DFT (LDA) gives an ultrathin sheet of tungsten disulfide in P6₃/mmc (1 layer) an electron affinity of 4.0 eV. Experiment gives WS2 (R3m) an electron affinity of 3.62 eV (film, 1 layer, inverse photoemission with UPS).
DFT (r2SCAN) gives CdHgSTe(112̄0) surface in R3m (4.5 Å film) an ionization potential of 5.7 eV.
DFT-PBE predicts that ZrPbO4 in I41/amd has a volume of 14 Å³ per atom.
PBE+D3(BJ) gives an ultrathin sheet of ordered Sb₂S₁.₅Te₁.₅ in Cm (1 layer) a calculated smallest direct gap of 1.037 eV.
RPBE gives AsGa₃P₂(010) surface in Imm2 (17.8 Å film) a calculated smallest direct gap of 1.350 eV.
DFT (LDA) gives SSeTeZn₃(010) surface in Cm (4.1 Å film) an ionization potential of 6.0 eV.
DFT-PBE predicts that a (001) slab of rutile (titanium dioxide) (8.9 Å film) has a mean distance to the nearest neighbour of 1.805 Å, a distance between the film's outermost nuclei of 7.683 Å and a shortest distance between two atoms of 1.777 Å.
HSE06@PBE gives Al₂As₄Ga₂InP in Cm a calculated band gap of 1.4 eV.
DFT-PBEsol predicts that AlBP₂(100) surface in C2/m (11.8 Å film) has a calculated band gap of 0.0 eV.
r2SCAN+D3(BJ) predicts that a neutral germanium-on-silicon antisite defect (GeSi) in CGe₂Si in P4̄m2 (32-atom cell) has a density of states within about 0.4 eV of the Fermi level of 0.059 states/eV per atom.
DFT-PBEsol gives niobium substituting for tungsten (NbW) in GeSiW in I4mm (1 in 9) a lattice constant a of 3.262 Å, a lattice constant c of 8.044 Å, a mean distance from the doped site to its 10 nearest neighbours of 2.675 Å and a change in volume per atom of 0.712 %.
PBE+D3 predicts that gallium substituting for aluminum (GaAl) (4-fold site) in Al₂CS in P3m1 (1 in 18) (remark: doubtful: it includes the strain energy of another functional's geometry) has a substitution energy of 0.9 eV.